- Cd6SnSeTe6 (Cm): PET-OMAD-S (machine-learned potential) (remark: doubtful) bulk elastic modulus 52 GPa
- Fe3RhN (Pm-3m): PET-OMat-S (machine-learned potential) bulk elastic modulus 137 GPa
- BiLiPd2 (Fm-3m): PET-OMAD-S (machine-learned potential) bulk elastic modulus 98 GPa
- wurtzite BP (P63mc): PBE bulk elastic modulus 162 GPa; vs experimental value: BP (zinc blende, F-43m): bulk modulus 173 GPa (elastic measurements)
- beta-GeTe: SevenNet-0 (machine-learned potential) bulk elastic modulus 59 GPa; vs experimental value: GeTe (R3m): bulk modulus 36.7 GPa (resonant ultrasound spectroscopy at room temperature)
- Nb4N (Pm-3m): SevenNet-0 (machine-learned potential) bulk elastic modulus 184 GPa
- B2 CsBr: SevenNet-0 (machine-learned potential) bulk elastic modulus 12 GPa; vs experimental value: bulk modulus 16.7 GPa
- HfZn2GeO6 (R3): SevenNet-l3i5 (machine-learned potential) bulk elastic modulus 190 GPa
- YHg (Pm-3m), on the lattice of YZn: PBEsol bulk elastic modulus 123 GPa
- CdZnSSe (P3m1): CHGNet 0.3.0+D3(BJ) (machine-learned potential) bulk elastic modulus 60 GPa
- Si9C (Cm): GFN1-xTB (tight binding) bulk elastic modulus 99 GPa
- Sn3SiO8 (R-3): PBEsol bulk elastic modulus 234 GPa
- TiSiO4 (P2): PBEsol bulk elastic modulus 13 GPa
- NiCoFe2 (Pmm2): SevenNet-0 (machine-learned potential) bulk elastic modulus 153 GPa
- GaLiSSe (I212121): PBE bulk elastic modulus 40 GPa
- SrCaO2 (R-3m), at 4 GPa: PBE bulk elastic modulus 111 GPa
- BN (P-6m2): rVV10 bulk elastic modulus 136 GPa; vs experimental value: BN (zincblende, F-43m): bulk modulus 382 GPa (angle-dispersive XRD)
- SnSi3O8 (P1): MACE-MPA-0 (machine-learned potential) bulk elastic modulus 31 GPa
- wurtzite ZnS (P63mc): PBEsol bulk elastic modulus 78 GPa; vs experimental value: bulk modulus 76 GPa (single crystal)
- Co2PdPt (P21/m): MACE-MPA-0 (machine-learned potential) bulk elastic modulus 208 GPa
- Ga2AlP2As (P3m1): GFN1-xTB (tight binding) bulk elastic modulus 65 GPa
- BeAuSb (P63mc): PET-MAD-S 1.6 (machine-learned potential) bulk elastic modulus 70 GPa
- NbTi (Cmmm): PBE bulk elastic modulus 138 GPa
- TiPtSi (F-43m): r²SCAN bulk elastic modulus 179 GPa
- BiCuO2 (P4mm): PBE+D3(BJ) bulk elastic modulus 69 GPa
- wurtzite ZnTe: PBEsol bulk elastic modulus 50 GPa; vs experimental value: ZnTe (F-43m): bulk modulus 51 GPa
- YKSi2O6 (P4/mmm), at 4 GPa: PET-OMat-S (machine-learned potential) bulk elastic modulus 229 GPa
- SnWSi (Cm): PET-OMAD-S (machine-learned potential) bulk elastic modulus 173 GPa
- CoNi2Sn6 (I4/mmm): PBE bulk elastic modulus 79 GPa
- Sc2CoIrO6 (C2/m): SevenNet-l3i5 (machine-learned potential) (remark: doubtful: it relaxed to a cell whose proportions differ from the given one's by over 8%) bulk elastic modulus 115 GPa
- YLuAl2O6 (R3): MACE-MPA-0 (machine-learned potential) bulk elastic modulus 143 GPa
- Sn3Ge3Si2 (P3m1): LDA bulk elastic modulus 59 GPa